Task: estimate the revPBE result for WTe2 (#31) (remark: it relaxed far from the starting structure).
Answer: net magnetic moment 0.0 μB/atom

Task: estimate the revTPSS result for CaIrO3 (Cmcm) (remark: in its own antiferromagnetic order).
Answer: net magnetic moment 0.0 μB/atom
Measurements on CaIrO3 (Cmcm) find a saturation moment per atom of 0.008 μB (polycrystal, 5 K, SQUID magnetometry).

Task: estimate the RPBE result for perovskite KNiF3 (Pm-3m) (remark: in its own antiferromagnetic order).
Answer: net magnetic moment 0.0 μB/atom

Task: estimate the DFT (LDA) result for Heusler Ni2TiIn.
Answer: net magnetic moment 0.0 μB/atom

Task: estimate the r2SCAN+U result for layered LiVO2 (R-3m) (remark: in its own antiferromagnetic order).
Answer: net magnetic moment 0.0 μB/atom

Q: What does revTPSS give for Ba2NiWO6 (Fm-3m) (remark: in its own antiferromagnetic order)?
A: The net magnetic moment is 0.0 μB/atom.

Q: What does PBE+D3 give for C15 CePt2?
A: The net magnetic moment is 0.2 μB/atom.

Task: estimate the r2SCAN+U result for BaCuB2O5 (#5).
Answer: net magnetic moment 0.1 μB/atom

Q: What does r2SCAN+rVV10 give for rock-salt SmS (Fm-3m) (4f electrons in the valence)?
A: The net magnetic moment is 2.9 μB/atom.

Task: estimate the DFT-r2SCAN result for trirutile CoTa2O6 (remark: in its own antiferromagnetic order).
Answer: net magnetic moment 0.0 μB/atom

Task: estimate the BLYP result for Heusler Cu2NiSn.
Answer: net magnetic moment 0.0 μB/atom

Q: What does RPBE give for B2 ZrIr?
A: The net magnetic moment is 0.0 μB/atom.

Q: What does r2SCAN0 give for rocksalt EuTe (remark: in its own antiferromagnetic order)?
A: The net magnetic moment is 0.0 μB/atom.

Task: estimate the vdW-DF-cx result for B2 HfRu (Pm-3m).
Answer: net magnetic moment 0.0 μB/atom

Q: What does LAK give for chalcopyrite AgFeSe2 (remark: in its own antiferromagnetic order)?
A: The net magnetic moment is 0.0 μB/atom.

Task: estimate the PBE+U result for spinel Co3O4 (remark: in its own antiferromagnetic order).
Answer: net magnetic moment 0.0 μB/atom

Q: What does BEEF-vdW give for Er (#194) (remark: 4f moments left out)?
A: The net magnetic moment is 0.0 μB/atom.
Experiment gives Er (P63/mmc) a saturation moment per atom of 9.1 μB.

Q: What does RPBE give for corundum-type Ti2O3 (#167)?
A: The net magnetic moment is 0.0 μB/atom.

Q: What does LAK give for Co2FeGa (Fm-3m)?
A: The net magnetic moment is 1.4 μB/atom.
As measured, it has a saturation moment per atom of 1.29 μB.

Task: estimate the DFT-r2SCAN result for C15 ZrV2 (remark: in its own antiferromagnetic order).
Answer: net magnetic moment 0.0 μB/atom

Task: estimate the RPBE result for A15 V3Ga.
Answer: net magnetic moment 0.3 μB/atom

Q: What does optB88-vdW give for C15 LaRu2 (Fd-3m)?
A: The net magnetic moment is 0.0 μB/atom.

Q: What does r2SCAN0 give for Gd5Si3 (P63/mcm)?
A: The net magnetic moment is 4.8 μB/atom.

Task: estimate the DFT-r2SCAN result for GdCd4O(BO3)3 (#8) (remark: in its own antiferromagnetic order).
Answer: net magnetic moment 0.0 μB/atom

Q: What does PBE0 give for A15-type V3Ge?
A: The net magnetic moment is 0.1 μB/atom.

Q: What does vdW-DF2 give for inverse spinel CoGa2O4 (#74) (remark: in its own antiferromagnetic order)?
A: The net magnetic moment is 0.0 μB/atom.

Q: What does r2SCAN+U give for perovskite YFeO3 (remark: in its own antiferromagnetic order)?
A: The net magnetic moment is 0.0 μB/atom.

Task: estimate the LAK result for hexagonal FeGe (#191).
Answer: net magnetic moment 1.3 μB/atom
Experiment gives FeGe (B20, P213) a saturation moment per atom of 0.5 μB (bulk, field-saturated helimagnet).

Task: estimate the optB86b-vdW result for NbMn2 (P63/mmc) (remark: in its own antiferromagnetic order).
Answer: net magnetic moment 0.0 μB/atom

Task: estimate the r2SCAN+D3 result for TaCl3 (#12).
Answer: net magnetic moment 0.0 μB/atom

Q: What does vdW-DF-cx give for B20 MnSi (P213)?
A: The net magnetic moment is 0.5 μB/atom.
In the lab, it shows a saturation moment per atom of 0.2 μB (below Curie temperature).

Q: What does DFT-HSE06 give for rhombohedral TiF3?
A: The net magnetic moment is 0.2 μB/atom.